Calculated properties

Experiment gives CuFeSe2 (P-42c) a volume of 21.12 Å³/atom (diffraction). With r2SCAN, we obtain for chalcopyrite CuFeSe2 a volume of 21 Å³ per atom.
Calculations on CaPd2Si2 in I4/mmm with r2SCAN yield a volume of 17 Å³ per atom.
Calculations on LiRu4ZnP4 in I4mm with r2SCAN yield a volume of 16 Å³ per atom.
With r2SCAN, we obtain for LuCoC in P42/mmc a volume of 14 Å³ per atom.